Simulation summary

Formula & Symmetry & Case & Theory & Remark & Result & experiment \\
\hline
gaseous Ir(SiH2Cl)Cl2 & - & - & PW6B95-D3(BJ)//ωB97X-D3(BJ) & the singlet is spin-contaminated, so the true gap may be twice this; strong spin-orbit coupling is left out & ΔE(triplet → singlet) 18.3 kJ mol⁻¹ & - \\
amorphous In-Ga oxide (In:Ga = 1:2) & - & O atom (neighbours Ga at 1.85 Å (which has 5 O), Ga at 1.85 Å (4 O), Ga at 1.98 Å (5 O)), defect-free, quenched sample 2 & r2SCAN ΔSCF & not checked against measurements; a learned potential made the glass & O 1s binding energy relative to the average for oxygen in the defect-free film 0.25 eV & - \\
amorphous Al2O3 with 7.2 OH per nm² & - & Ge atom (bonded to 4 Cl, and to O of the surface) of intact adsorbed GeCl4, coverage 0.90 per nm² & HSE06 ΔSCF on r2SCAN+rVV10 geometries & its lab check passed, but had no case like this; one small patch, and a learned potential made the glass; the surface is metastable, as it has a lower form; a 3p hole stands in for the 3d one; a bond of the surface opens & Ge 3d5/2 binding energy (referenced to the vacuum level of the adsorbate-free surface, calibrated to one measured line) 37.68 eV & - \\
Mo single atom + 2 V_S (adjacent, both top layer) in free-standing 1H-WS$_2$ monolayer & - & at the saddle point for penetration through the sheet & r2SCAN+rVV10 & - & ΔE$_{def}$(sheet) 6.18 eV & - \\
amorphous InGaZnO_x (In/Ga/Zn molar ratio 4/1/1) & - & O atom (bonded to 3 In and 1 Zn; 3.40 Å from the defect) at an O vacancy (charge 0; the missing O was bonded to 3 In and 1 Zn; nearest metals In at 1.7 Å, In at 2.1 Å, Zn at 2.3 Å, In at 2.4 Å and Zn at 3.3 Å) & HSE06 on r2SCAN geometries & such values missed their lab check; a learned potential made the glass; it may ionize in a larger cell & ¹⁷O quadrupole coupling C_Q (eQV_zz/h) 1.96 MHz & - \\
amorphous SiO$_2$ with 4.1×10¹⁴ OH/cm² & - & reaction O-H* + HfCl4 → O-HfCl3* + HCl at a full inhibitor layer of butyltrihydroxysilane (bound by Si(nBu)(OH)3 + H* → SiC4H11O2* + H2O; 2.8 per nm²), A = 1.45 nm², P = 10 Pa & transition-state theory on ωB97M-V//r2SCAN+rVV10 & not checked against measurements; one patch of a glass that a learned potential made; the slab has a lower form; with estimated vibrations & log10[k(250 °C)/s⁻¹] for the adsorbed precursor state reacting -0.7 & - \\
4H-SiC & P6$_3$mc & Ta$_{\mathrm{i}}$ defect, energetically preferred configuration in each charge state & DFT-HSE06 & it may have changed its form; not checked against measurements & ΔE$_{form}$ (+2% biaxial strain, (001) plane, q = +1, E$_F$ at VBM) -903 meV & - \\
free pair of neutral calcium and rhodium atoms & - & energetically lowest electronic state obtained & scalar-relativistic r2SCAN & - & relative energy E$_{rel}$ of the second-lowest vs. the lowest electronic configuration found at 2 Å 0.33 eV & - \\
single Mo atom adsorbed on the Ru(0001) surface at 1/4 ML C coverage & - & - & DFT-PBEsol & the same calculation in r2SCAN+rVV10 missed its lab check on metal adatoms; the added element's arrangement is assumed & adsorption energy relative to the free atom (negative = bound) -5.793 eV & - \\
α-AlF3 & R-3c & interstitial Mg & DD-RSH-CAM & the guest may have taken a host atom's site & minimum Mg–F interatomic distance in charge state 0 1.83 Å & - \\
heavily doped SiGe (F-43m) with 3.12% substitution of Si by Ga ([Ga] = 7.3×10²⁰ cm⁻³) & - & atomically ordered alloy, neutral dopants on a regular lattice, r2SCAN cell of the dopant-free crystal, SOC off & DFT-r2SCAN & the same calculation in HSE06 missed its lab check & calculated ΔE$_g$ (undoped host, same hole density, jellium background) 0.016 eV; hole effective mass from the plasma frequency (undoped host in jellium, same p) 0.318 m_e; unscreened plasma energy E$_p$ of the host crystal with the same hole density compensated by jellium instead of dopant ions 1.78 eV & - \\
O-deficient, Ba-doped monoclinic Hf$_{0.5}$Zr$_{0.5}$O$_2$ (P21/c), 3.12% of cation sites holding Ba and 1.56% of O sites empty for charge neutrality & - & in-plane cell vectors of the polar phase's (001) plane scaled by -3% biaxial strain, own orientation of lowest energy, one special quasi-random Zr$_{16}$Hf$_{15}$BaO$_{63}$ cell & r2SCAN+rVV10 & not checked against measurements & mean static relative permittivity at constant strain 17.7; out-of-plane static dielectric constant (constant strain, long axis parallel to the film normal, twofold axis perpendicular to it) 15.9; mean optical dielectric constant 4.78; ε$_{min}$^S (static, smallest principal value) 15.3; intermediate principal low-frequency dielectric constant at constant strain, ionic plus electronic 18.6; highest principal static relative permittivity at constant strain 19.3 & - \\
gas-phase reaction W(C2Me2)(CO)5 → W(C2Me2)(CO)4 + CO & - & C2Me2: 2-butyne & ωB97M-V//PBE0-D3(BJ) & this method missed its lab check & bond dissociation enthalpy, ΔH_298 63.5 kJ mol⁻¹; ΔG$_{rxn}$ at 298 K and 1 bar 20 kJ mol⁻¹; ΔG$_{rxn}$ at 500 K and 1 bar -9 kJ mol⁻¹; ΔG$_{rxn}$ at 700 K and 1 bar -37 kJ mol⁻¹ & - \\
amorphous-phase InGaZnO$_4$ & - & O atom (neighbours Zn at 1.94 Å (which has 4 O), In at 2.07 Å (6 O), In at 2.18 Å (6 O), In at 2.34 Å (6 O); 3.59 Å from the defect) at an O vacancy (charge +2; the missing O was bonded to 2 Ga and 1 Zn; nearest metals Zn at 1.9 Å, Ga at 2.1 Å, Ga at 2.7 Å, In at 3.6 Å and Ga at 3.8 Å), broadened by 1 eV, energy scale aligned to the experimental peak of ZnO & r2SCAN with a full core hole & not checked against measurements; a learned potential made the glass; includes a lasting rearrangement of the glass & O K-edge absorption intensity at the top of peak 1 of 4 (as a cross section) 0.99 Mb; X-ray absorption cross-section σ at the 2nd of 4 O K-edge peaks 1.00 Mb; photoabsorption cross-section σ at the 3rd of 4 O K-edge peaks 0.69 Mb; O K-edge NEXAFS peak height (absolute cross section, 4th of 4 peaks) 0.37 Mb & - \\
fluorine interstitial (F_i) in a-In-Ga-Zn-O with In:Ga:Zn = 2:1:1 & - & at a site where it rests at charge -1 as a fluoride ion, with F bonded to In at 2.17 Å, Zn at 2.46 Å, In at 2.48 Å, In at 2.56 Å, Fermi level at the conduction band minimum, against ½F2 & DFT-HSE06 & a learned potential made the glass; not checked against measurements; one site in one model & E^f (q = -1) -3.06 eV & - \\
gaseous VS2⁻ & - & triplet, anion of: vanadium disulfide & r2SCAN-D4//ωB97X-D3(BJ) & the singlet is spin-contaminated, so the true gap is probably about twice this & singlet–triplet electronic energy gap (E$_S$ − E$_T$) 0.48 eV & - \\
aqueous-phase reaction of [Au(H$_2$O)$_2$]⁺ with CH$_2$N$_5$⁻ giving [Au(CH$_2$N$_5$)(H$_2$O)] + H$_2$O & - & ligand, in any protonation state: 5-aminotetrazolate & r2SCAN-D4/SMD//B3LYP-D4 with no outer waters & the same calculation in ωB97M-V/SMD missed its lab check; the method's mean absolute error on like measurements is 8.8 log units & log₁₀ K$_{bind}$ (25 °C) 18.4 & - \\
bare Mo(110) facet & - & reaction Hf(NMe2)4 → Hf(NMe2)3* + NMe2* (dissociative adsorption), A = 1.12 nm² per surface cell & r2SCAN+rVV10 & this method missed its lab check on barriers; a higher saddle may lie on the way; the saddle covers only a later part of the step & barrier height referenced to the adsorbed state 0.52 eV; apparent activation energy (TS relative to the separated reactants) -3.20 eV; reverse activation barrier E$_a$(rev) 0.64 eV & - \\
beta-Si$_3$N$_4$ & - & C$_{\mathrm{Si}}$ defect, charge -1, spin 1/2, about C1 symmetry, nucleus: Si with 4 N at 1.73 to 1.75 Å, 2.71 Å from the atom with the most spin & DD-PBE0 on HSE06 geometries & this charge is never the stable one; the isotropic part lacks core polarization & A$_{iso}$(²⁹Si) -23.5 MHz; ²⁹Si anisotropic hyperfine parameter b (with A∥ = a + 2b) -2.36 MHz & - \\
amorphous-phase In$_2$O$_3$ & - & O atom (bonded to 3 In; 3.03 Å from the defect) at interstitial H (charge -1; as H on metal; nearest metals In at 1.9 Å, In at 2.0 Å, In at 2.9 Å, In at 3.0 Å and In at 3.2 Å) & DFT-r2SCAN & not checked against measurements; a learned potential made the glass; usually not the lowest form at this charge; without the cell's charged background, about 0.2 eV higher per unit of positive charge; with the core hole its sign may differ & initial-state O 1s binding energy relative to the average for oxygen in the defect-free film 0.03 eV; change in the atom's initial-state O 1s binding energy on introducing the defect 0.00 eV & - \\
polar orthorhombic (Pca21) ZrO$_2$ with Al on 6.25% of the cation sites and compensating vacancies on 1.56% of the O sites & - & (001) thin film under -3% biaxial strain, one quasirandom Zr$_{30}$Al$_2$O$_{63}$ supercell & r2SCAN+rVV10 & - & mean Born dynamical charge of Al 3.39 e; mean Born dynamical charge of Zr 5.33 e; mean Born dynamical charge of O -2.65 e & - \\
an isolated pair of neutral K and Ca atoms & - & lowest electronic state found, relative to the separate atoms & scalar-relativistic MP2 & not checked against measurements & E$_{int}$ at R = 0.2 Å 7443.4 eV; E$_{int}$ at R = 0.25 Å 4805.0 eV; E$_{int}$ at R = 0.3 Å 3193.2 eV; E$_{int}$ at R = 0.35 Å 2189.4 eV; E$_{int}$ at R = 0.4 Å 1560.1 eV; E$_{int}$ at R = 0.45 Å 1147.7 eV & - \\
HfO$_2$ with the monoclinic P21/c structure and dual cation substitution by Y (3.12%) and Nb (3.12%) & - & 0 GPa, Hf$_{30}$YNbO$_{64}$ quasirandom supercell, single configuration & DFT-PBEsol & not checked against measurements & ΔE relative to the polar Pca2_1 phase -57.2 meV per formula unit & - \\
gaseous AlH3(NCMe)⁻ & - & doublet, anion of: (acetonitrile)trihydridoaluminium & ωB97X-D3(BJ) & - & r(Al-H) (center to ligand) 1.634 Å; interatomic distance d(Al-N) 1.900 Å; angle between two Al–H bonds 111 °; smallest ∠(H–Al–N) 106 °; maximum H-Al-N angle 110 ° & - \\
Si(311) & Fd$\bar{3}$m & slab t = 18.0 Å, (1×1) relaxed, layer spacing at cut d = 0.41 Å & DFT-r2SCAN & - & workfunction 4.28 eV & Si (diamond, Fd-3m): work function 4.85 eV (photoelectric effect and contact potential difference) \\
Ir(cyclo[CCH2CH2CHCHCH2CH2CH])(MeCp) adsorbed on Ir(111) & - & - & optB88-vdW//rev-vdW-DF2 & the same calculation in rev-vdW-DF2 missed its lab check & formation energy relative to Ir(s), CH$_4$(g) and H$_2$(g) 11.40 eV & - \\
second transition state in the aqueous cleavage of the Si-Si bond of SiH-Si across the dimer of a nine-atom cage cut from Si(100) and capped with H (a cluster model of silicon) by water & - & 3 further explicit waters, in pure water, direct path with no adduct; at this point: 2 H transfers & ωB97M-V/SMD//B3LYP-D4 & - & IAO charge on the central Si atom 0.69 e; IAO atomic charge on the departing Si atom -0.21 e & - \\
amorphous Ta2O5 with 4.7 OH per nm² & - & reaction [C2H5O]* + HfCl4 → Cl* + [C2H5O]HfCl3 at a full inhibitor layer of ethanol (bound by EtOH + OH* → C2H5O* + H2O; 4.7 per nm²), 1.27 nm² cell, gas at 10 Pa & transition-state theory on HSE06-D3(BJ)//r2SCAN+rVV10 & not checked against measurements; from a constrained structure, not a true saddle; one patch of a glass that a learned potential made; the products lie above the transition state; the slab has a lower form; the top may be a constrained point on the way into the layer; with estimated vibrations & Arrhenius activation energy for reaction from the adsorbed state (250 °C) 0.17 eV; log10[k(250 °C)/s⁻¹] for the adsorbed precursor state reacting 10.4; log10 of the reaction probability at 250 °C -1.7 & - \\
gas-phase dissociative ionization e⁻ + ZrCl2(OEt) → ZrCl2⁺ + OEt + 2 e⁻ & - & - & PBE0-D3(BJ)//ωB97X-D3(BJ) & not checked against measurements; a structure keeps a stray imaginary mode & thermodynamic energy threshold E$_{thr}$ at 0 K 12.30 eV & - \\
amorphous In-Ga-Zn oxide (In:Ga:Zn = 5:1:6) & - & O atom (bonded to 3 In and 1 Ga; to 2 In and 1 Ga without the defect; 3.79 Å from the defect) at interstitial H (charge -1; as a hydroxyl; nearest metals In at 2.2 Å, Zn at 2.4 Å, Zn at 2.5 Å, In at 2.5 Å and In at 2.9 Å) & HSE06 on r2SCAN geometries & such values missed their lab check; a learned potential made the glass; metals trap two of the electrons, and in HSE06 such forms are almost never as stable as charge +1; includes a lasting rearrangement of the glass & ¹⁷O quadrupole coupling C_Q (eQV_zz/h) -3.65 MHz & - \\
unimolecular decomposition of SOF$_4$(g) to SOF$_3$(g) and F(g) & - & - & r2SCAN-D4//ωB97X-D3(BJ) & not checked against measurements & bond dissociation energy D_0 3.54 eV & - \\
AlAs & F$\bar{4}$3m & slip by 1/6[11$\bar{2}$] on the (111) plane, glide set, on the plane adjacent to a pre-existing intrinsic stacking fault, as in twinning & DFT-r2SCAN & - & slip vector magnitude 2.318 Å & - \\